DFT results

compound & space group & case & functional & remark & result & experiment \\
\hline
wolframite-type ScNbO4 & P2/c & - & DFT (PBEsol) & - & formation enthalpy -3.16 eV/atom & - \\
CrO$_4$V & P-42$_1$m & (100) biaxial strain, ε = -1.2% & PBEsol+U & - & maximum spin magnetic moment on a single atom 2.773 μB & unstrained CrO4V (Cmcm): ordered moment 2.1 μB (powder, for Cr, 4.2 K, low-resolution neutron diffraction) \\
CdMgSSe & Pmm2 & - & revPBE & - & formation enthalpy -0.99 eV/atom & - \\
Al$_2$CoRu & I4/mmm & - & MACE-MPA-0 (machine-learned potential) & - & Hill shear modulus 118.2 GPa; Young's modulus E in the Hill approximation 295.4 GPa; stiffness matrix element C11 359.5 GPa; stiffness matrix element C12 102.2 GPa; stiffness matrix element C13 129.9 GPa; stiffness matrix element C33 323.0 GPa & - \\
Ge$_2$Sc$_2$Te$_5$ & P-3m1 & P-3m1-type order, 29% pairs of dissimilar atoms & rev-vdW-DF2 & - & lattice parameter along the a axis 4.169 Å; c-axis lattice parameter 17.06 Å; mass density 5.647 g/cc; average distance from each atom to its closest neighbor 2.915 Å & - \\
Ba$_3$Hf$_2$O$_9$Ta & P4/mmm & - & SevenNet-l3i5 (machine-learned potential) & - & stiffness matrix element C44 74.88 GPa & - \\
PdIr3GeSi & Pmma & at 12 GPa & DFT (PBE) & - & electronic DOS in a window of about ±0.4 eV centered on the Fermi energy 0.524 states/eV per atom & - \\
GaInSeTe & P-6m2 & (0001) biaxial strain, ε = -0.5% & PET-OMat-S+D3(BJ) (machine-learned potential) & - & average volume per atom 29.5 Å³ per atom & - \\
B2 AlCo & Pm-3m & pressure: 9 GPa & DFT (PBE) & - & electronic DOS in a window of about ±0.2 eV centered on the Fermi energy 0.389 states/eV per atom; avg. Fermi velocity v$_F$ 2.953 10⁵ m/s & - \\
orthorhombic GeS & Pnma & +1% biaxial strain in the (100) plane & rev-vdW-DF2 & - & harmonic mean of the directional hole effective masses 0.502 m₀; strain energy 1.104 meV per atom; mean biaxial stress (tension positive) 0.986 GPa & unstrained GeS (orthorhombic layered, Pnma): hole mass 2.44 m_e (along c, 77 K, ARPES) \\
CdS & P6$_3$mc & - & HSE06@PBE & - & theoretical band gap 1.98 eV & CdS (sphalerite, F-43m): band gap 2.4 eV \\
Mg$_2$N$_4$SiSn & I-4 & +1.6% strain along the [001] axis, no transverse cell relaxation & DFT (PBE) & - & static ε$_r$ 9.9 & - \\
KNaPbN2 & P-4m2 & +1.5% uniaxial strain along [110] & DFT (PBE) & doubtful & electronic DOS in a window of about ±0.2 eV centered on the Fermi energy 0.165 states/eV per atom & - \\
Al4Te2SeS & P3m1 & - & HSE06@PBE & - & theoretical band gap 1.55 eV & - \\
C$_3$Hf$_2$Zr & I4/mmm & cell parameters taken from Hf$_2$TiC$_3$ & PET-OMat-S (machine-learned potential) & without LO-TO splitting & top zone-centre optical mode 676 cm^-1 & - \\
cubic BaF$_2$ & Fm-3m & (110) biaxial strain, ε = -2% & HSE06@PBE & - & theoretical direct band gap 8.787 eV & unstrained BaF2 (fluorite, Fm-3m): smallest direct gap 11.0 eV (single crystal, Γ15-Γ1 interband transition, above exciton peak, reflection spectra) \\
K$_2$Te & Fm-3m & - & r2SCAN+D3(BJ) & - & theoretical direct band gap 2.949 eV & - \\
B$_4$NP$_3$ & P-43m & - & DFT (PBE) & doubtful & static ε$_r$ 9.6 & - \\
ordered Si$_{0.5}$Ge$_{0.5}$ & P-3m1 & (0001) biaxial strain, ε = +1.2% & DFT (PBEsol) & - & lattice parameter along the a axis 3.963 Å; c-axis lattice parameter 12.87 Å; mass density 3.822 g/cc; average distance from each atom to its closest neighbor 2.402 Å; minimum first-shell coordination distance d$_{min}$ of Ge 2.422 Å; distance from Ge to its farthest first-shell neighbor 2.470 Å & - \\
GeSb$_4$Se$_8$Sn & Cm & (010) biaxial strain, ε = -3% & DFT (PBEsol) & - & lattice parameter along the a axis 12.38 Å; b lattice parameter 5.710 Å; c-axis lattice parameter 11.12 Å; mass density 6.107 g/cc; average distance from each atom to its closest neighbor 2.664 Å; minimum first-shell coordination distance d$_{min}$ of Sb 2.647 Å & - \\
bcc Fe & Im-3m & - & DFT (PBE) & - & electronic DOS in a window of about ±0.2 eV centered on the Fermi energy 0.963 states/eV per atom; avg. Fermi velocity v$_F$ 3.947 10⁵ m/s; spin polarization near the Fermi level 47.38 %; maximum spin magnetic moment on a single atom 2.232 μB; Hill shear modulus 81.28 GPa; Young's modulus E in the Hill approximation 212.8 GPa & ordered moment 2.2 μB (for Fe, polarized neutron diffraction), shear modulus 81 GPa (bcc), Young's modulus 211 GPa (ferrite (bcc), 293 K, dynamic technique) \\
baddeleyite O$_2$Ti & - & - & DFT (PBEsol) & doubtful & harmonic mean of the directional hole effective masses 2.502 m₀ & O2Ti (anatase, I41/amd): hole mass 0.8 m_e \\
Mg3ZnSe4 & Pm-3m & - & DFT (PBEsol) & - & mass density 4.767 g/cc; average distance from each atom to its closest neighbor 2.704 Å; lattice parameter along the a axis 5.408 Å; avg. NN distance at the Se site (6 neighbors) 2.704 Å & - \\
Al$_6$CuNi$_4$Pt & Pm & under uniaxial strain of +1% in the [010] direction & DFT (PBE) & - & average volume per atom 12.8 Å³ per atom & - \\